DFT results

Q: What does PBE give for A15 Ta3Au in Pm-3n?
A: The cell volume per atom is 18.0 Å³/atom.
Experimentally, it has a volume of 17.78 Å³/atom (diffraction).

Q: What does PBEsol give for AlGa₂N₃ in P3m1, no. 156 (remark: without LO-TO splitting)?
A: The ω_max(Γ) is 746 1/cm.

Task: estimate the PBEsol result for ZnO in F-43m (-1.5% uniaxial strain along [111]).
Answer: G_VRH 38.18 GPa, aggregate Young's modulus Y (VRH) 105.6 GPa, strain-induced change in total energy 1.618 meV/atom, uniaxial stress (tension positive) -2.378 GPa and VRH Poisson's ratio 0.383
Measurements on unstrained ZnO (P63mc) find a Young's modulus of 124 GPa (298 K) and a Poisson's ratio of 0.36 (polycrystal, 298 K). Measurements on unstrained ZnO (wurtzite, P63mc) find a shear modulus of 46.3 GPa (single crystal, 298 K, Hill average from single-crystal constants, ultrasonic pulse).

Q: What does PET-OMat-S (machine-learned potential) give for cadmium metaarsenate (CdAs₂O₆) in P3̄1m, no. 162?
A: The average κL at 300 K is 8.797 W/m-K, the lattice thermal conductivity perpendicular to the c axis at 300 K is 11.03 W/m-K, the κL along the c axis at 300 K is 4.323 W/m-K and the average κL at 300 K (isotopically pure) is 8.899 W/m-K.